Computed values

Compound; Space group; System; Theory; Calculated Eg [eV]; expt.
rhombohedral AgSr2O2I; R-3m, no. 166; -; SOGGA; 2.7; -
C22H12S4; P-1; at 3 GPa; RS-DDH; 2.5; -
MgCd3Se2Te2; P3m1; -; HSE; 1.3; -
NaLiB2C2; P-6m2; +3% uniaxial strain along [0001]; MS2; 0.9; -
rhombohedral HfIn2MgO6; R-3, no. 148; -; r2SCAN0; 5.4; -
RhIn3; P42/mnm; +2.25% biaxial strain in the (110) plane; MS-B86bl; 0.0; -
tetragonal ordered Hf0.5Ti0.5O2; P-42_1m, no. 113; -1.6% isotropic strain within the (001) plane; HSE; 4.0; Hf0.5Ti0.5O2 (orthorhombic, Pbcn): optical gap 3.42 eV (film, annealed, indirect allowed transition, XPS Hf:Ti 0.38:0.62, optical absorption)
monoclinic C6H6S6; P2_1/c, no. 14; -; HSE06+D3(BJ); 3.4; -
monoclinic YGe2; C2/m, no. 12; -; r²SCAN; 0.0; YGe2 (phase not stated): band gap 0 eV (a metal, no gap)
Rb3SiH7; P4/mbm; -; HSE06@PBE; 3.8; -
trigonal TiCuInCl6; P312, no. 149; +1.5% equibiaxial strain in (0001), other strain components zero; GGA-PBEsol; 0.2; -
tetragonal Bi2CuAuO2S2; P-4m2, no. 115; -; HSE06+D3(BJ); 1.2; -
triclinic C4H4Cl2; P-1, no. 2; under an applied pressure of 3 GPa; rSCAN; 2.5; -
tetragonal Ga2Sc3In2N7; I4mm, no. 107; lattice parameters set to Y2Sc3Ga2N7 values; MS0; 0.3; -
triclinic C8H7IO2Ru; P-1, no. 2; -; r2SCAN+D3(BJ); 2.6; -
rhombohedral MoTi5CrN7; R3m, no. 160; lattice parameters set to CrTi5HfN7 values; HSE; 0.0; -
orthorhombic SnMgO2; Imma, no. 74; -; HISS; 2.7; -
monoclinic CrRbS2; C2/c, no. 15; lattice parameters set to RbCrSe2 values; r2SCANh; 1.8; -
rhombohedral PdNiMg2O6; R3, no. 146; -; ωB97X; 7.9; -
tetragonal SnAuAg2; P4/mmm, no. 123; -; WC; 0.0; -
hexagonal Sn2MnZr6; P-62m, no. 189; -; HSE; 0.0; -
CdZnSSe; P63mc; on the lattice of MgZnSSe; WC; 1.2; Cd0.5Zn0.5S0.5Se0.5 (wurtzite, P63mc): band gap 2.43 eV (film, 300 K, optical transmission)
tetragonal ordered Hf0.5Ti1.5N; P4mm, no. 99; uniaxial [001] strain of +2.25%; HSE; 0.0; -
tetragonal Rh2YB2C; I4/mmm, no. 139; under an applied pressure of 10 GPa; GGA-PBEsol; 0.0; -
monoclinic Au2K2SeS5; C2, no. 5; -; HSE; 2.7; -
Co3PtCu3; Imm2; -; DFT-LDA; 0.0; -
trigonal V4Ti3Nb2; P-3m1, no. 164; +2% equibiaxial strain in (0001), other strain components zero; HISS; 0.0; -
cubic NbTaCaBaO6; F-43m, no. 216; uniaxial ε_[001] = +3%, ε⊥ = 0; HISS+SOC; 0.0; -
BaPbAu2As2; P-3m1; -; HSE; 0.0; -
hexagonal CaSrNI; P-6m2, no. 187; ordered P3m1 structure with 0% unlike-atom pairs; PBEsol+D3; 2.1; -
tetragonal ordered MgIn0.75Ga0.25; P4/mmm, no. 123; -; GGA-PBEsol; 0.0; -
orthorhombic C2Cl4N3P; Cmcm, no. 63; +1% isotropic strain within the (001) plane; SCAN+rVV10; 4.2; -